Simulation summary

[DFT (PBEsol)] Pd4Pt (Fmmm): mean atomic volume = 14.6 A^3/atom
[DFT (PBEsol)] Ni3Sb (Pm-3m, cubic): mean atomic volume = 12.5 A^3/atom [experiment: Ni3Sb (Pmmn): volume = 13.02 Å³/atom (diffraction)]
[HSE06 hybrid DFT] Ba2Ca2As2O (I4/mmm, tetragonal): mean atomic volume = 27.0 A^3/atom
[MACE-MPA-0 (machine-learned potential)] KVI3 (P63/mmc) (remark: not the ground state): mean atomic volume = 39.5 A^3/atom
[r2SCAN+SOC] MgAg2Cu (I4/mmm, tetragonal), +1.2% (110) biaxial strain: mean atomic volume = 16.2 A^3/atom
[HSE06+D3(BJ)] TiSnPtS6 (R3): mean atomic volume = 19.5 A^3/atom
[OFR2] KAlS2 (I-4m2, tetragonal): mean atomic volume = 22.1 A^3/atom
[HSE06 hybrid DFT] dhcp palladium (P6_3/mmc, hexagonal), under uniaxial strain of -1.6% in the [11-20] direction: mean atomic volume = 15.1 A^3/atom [experiment: unstrained Pd (Fm-3m): volume = 14.71 Å³/atom (diffraction)]
[DFT (PBEsol)] CdHg2ZnTe4 (R3m, rhombohedral): mean atomic volume = 32.7 A^3/atom
[HSE06 hybrid DFT] Pt2CuIn (Fm-3m, cubic): mean atomic volume = 15.6 A^3/atom
[r2SCAN meta-GGA] HgAg2SiTe4 (I-42m, tetragonal): mean atomic volume = 31.6 A^3/atom
[r2SCAN meta-GGA] MgZnGeSe2S2 (C2): mean atomic volume = 23.4 A^3/atom
[rVV10] TiPtS2Se2 (P3m1, trigonal), under uniaxial strain of -3% in the [1-100] direction: mean atomic volume = 21.0 A^3/atom
[r2SCAN+D3(BJ)-ATM] Cs2LiInCl6 (P-3m1, trigonal), under uniaxial strain of -0.75% in the [1-100] direction: mean atomic volume = 28.2 A^3/atom [experiment: unstrained Cs2LiInCl6 (R-3m): volume = 28.02 Å³/atom (diffraction)]
[DFT (PBEsol)] Ta4CN (I-4m2): mean atomic volume = 13.4 A^3/atom
[r2SCAN meta-GGA] InGa2Al3Sb6 (P3m1, trigonal), -2% (11-20) biaxial strain: mean atomic volume = 29.4 A^3/atom
[non-SCC DFTB (tight binding)] alpha-cristobalite SiO2 (P41212): mean atomic volume = 13.5 A^3/atom [experiment: volume = 14.40 Å³/atom (338 K, diffraction)]
[DFT-LDA] SrTiPt (P4/nmm, tetragonal): mean atomic volume = 23.2 A^3/atom
[PET-OMat-S (machine-learned potential)] Nb2PtCu (C2/m, monoclinic): mean atomic volume = 15.9 A^3/atom
[DFT (PBEsol)] Ta2VC3 (P4/nmm, tetragonal): mean atomic volume = 10.3 A^3/atom
[SCAN+rVV10] 1T-PdS2 (P-3m1): mean atomic volume = 17.7 A^3/atom [experiment: PdS2 (Pbca): volume = 18.99 Å³/atom (diffraction)]
[DFT (PBEsol)] Ag3Au2Zn (P4/mmm, tetragonal): mean atomic volume = 16.4 A^3/atom
[r2SCAN+SOC] Zn2Cd2SeTe3 (Amm2, orthorhombic): mean atomic volume = 30.2 A^3/atom
[r2SCAN+rVV10] SnWMoTe6 (Cm, monoclinic): mean atomic volume = 28.0 A^3/atom